Computed values

MoZn [I4/mmm, tetragonal]
functional: HSE
V/N: 14.9 Å³/atom

Ca2ScTaO6 [P4/mmm, tetragonal]
functional: r²SCAN
V/N: 12.9 Å³/atom

Ac2O3 [P-3m1, trigonal], -2% (0001) biaxial strain
functional: GGA-PBEsol
V/N: 17.5 Å³/atom
experiment: unstrained Ac2O3 (P-3m1): volume = 18.16 Å³/atom (diffraction)

C10H6Ga2F4N4 [C2/m, monoclinic]
functional: HSE06+D3
V/N: 12.3 Å³/atom

Pb3SrTa2O9 [P-3m1, trigonal]
functional: GGA-PBEsol
V/N: 15.5 Å³/atom

ordered Hg0.375Zn0.625S0.75Te0.25 [P3m1, trigonal], under uniaxial strain of -0.5% in the [0001] direction
functional: revPBE0
V/N: 24.7 Å³/atom

Fe3Pt2PdNi6 [Pmm2, orthorhombic], P = 2.5 GPa
functional: EAM (force field)
V/N: 11.6 Å³/atom

Rh7In [Fm-3m, cubic]
functional: GGA-PBEsol
V/N: 14.1 Å³/atom